{"formula": "BaNi4InO7", "sg": "F-43m", "case": "spins parallel", "xc": "PBEsol", "net magnetic moment [μB per atom]": 0.7}
{"formula": "C6H4ClNO2", "sg": "P-1", "case": "external pressure of 3 GPa", "xc": "rVV10", "mean electron effective mass [electron masses]": 1.17}
{"formula": "Ru2Al3", "sg": "I4/mmm", "xc": "LDA", "density of states within about 0.2 eV of the Fermi level [states/eV per atom]": 0.265}
{"formula": "La5SbBi4", "sg": "I4/m", "xc": "MACE-MPA-0 (machine-learned potential)", "shear modulus (Hill average) [GPa]": 30.98, "Young's modulus (Hill average) [GPa]": 76.63, "elastic constant C11 [GPa]": 104.6, "elastic constant C12 [GPa]": 25.46, "elastic constant C13 [GPa]": 15.55, "elastic constant C33 [GPa]": 114.6}
{"formula": "Al2Ti2O7", "sg": "C2/c", "xc": "r2SCAN", "remark": "doubtful", "hole mass (harmonic mean over directions) [m_e]": 2.886}
{"formula": "barium iron tantalate", "sg": "P4/mmm", "case": "biaxial ε∥ = -1.6%, (001) plane", "xc": "PET-OMat-S (machine-learned potential)", "remark": "not the ground state", "volume [Å³ per atom]": 14}
{"formula": "Ta-Co compound Ta7Co", "sg": "Im-3m", "case": "lattice fixed to that of V7Co", "xc": "PBEsol", "density of states within about 0.2 eV of the Fermi level [states/eV per atom]": 0.594, "largest spin moment on one atom [μB]": 0.000}
{"formula": "vanadium copper telluride V4CuTe8", "sg": "F-43m", "xc": "r2SCAN", "formation energy [eV per atom]": -0.5}
{"formula": "C40 chromium disilicide", "sg": "P6222", "case": "uniaxially strained by -1% along [0001]", "xc": "SevenNet-l3i5 (machine-learned potential)", "remark": "without LO-TO splitting", "highest zone-center phonon frequency [cm⁻¹]": 402, "expt.": "unstrained CrSi2 (P6422): highest zone-centre phonon 456 cm⁻¹ (single crystal, 295 K, circularly polarised Raman)"}
{"formula": "LiCuZnHfS4", "sg": "P222", "xc": "HLE16", "theoretical smallest direct gap [eV]": 2.020}
{"formula": "Fe2Pt5Ni3", "sg": "C2/m", "case": "+2% uniaxial strain along [010]", "xc": "BEEF-vdW", "net magnetic moment [μB per atom]": 1.0}
{"formula": "Ca-Ru-Co-Sn compound Ca2RuCoSn4", "sg": "Amm2", "xc": "LDA", "density of states within about 0.2 eV of the Fermi level [states/eV per atom]": 0.549}